Calculated properties

compound & symmetry & measured & functional & modulus of rigidity (G) [GPa] & Young modulus [GPa] \\
\hline
rhombohedral calcium subnitride & R$\bar{3}$m, rhombohedral & - & r²SCAN & 16 & 42 \\
monoclinic BaN$_3$W & C2/m, monoclinic & - & r²SCAN & 42 & 113 \\
alarsite (aluminum orthoarsenate) & - & - & r²SCAN & 27 & 65 \\
K2Pb2O3 & I213 & - & r2SCAN+rVV10 & 17 & 43 \\
orthorhombic S$_4$Sc$_2$Sr & Pnma, orthorhombic & - & r2SCAN+rVV10 & 44 & 112 \\
orthorhombic AgGd$_2$KS$_4$ & Cmcm, orthorhombic & - & r²SCAN & 28 & 71 \\
CsCl-type ZnZr & - & - & r2SCAN+rVV10 & 54 & 141 \\
Hf5Ge3 & P63/mcm & - & GGA-PBEsol & 81 & 205 \\
tetragonal MgSb$_2$ & I4$_1$22, tetragonal & - & r²SCAN & 15 & 38 \\
tetragonal BeO$_7$Si$_2$Sr$_2$ & P$\bar{4}$2$_1$m, tetragonal & - & r²SCAN & 63 & 160 \\
Mn3Pd & P-4m2 & - & r²SCAN & 47 & 123 \\
L12 ScAl3 & Pm-3m & shear modulus 68.4 GPa (polycrystal, ultrasonic pulse echo), Young's modulus 166 GPa (295 K) & r²SCAN & 80 & 188 \\
CuNiV4O12 & P-1 & - & r2SCAN+U & 37 & 92 \\
Ta2Nb2C3 & C2/m & - & r²SCAN & 157 & 394 \\
tetragonal SeTaTi & P4/nmm, tetragonal & - & r²SCAN & 37 & 91 \\
hexagonal KNd$_3$Te$_4$ & P6$_3$/mmc, hexagonal & - & r2SCAN+rVV10 & 18 & 48 \\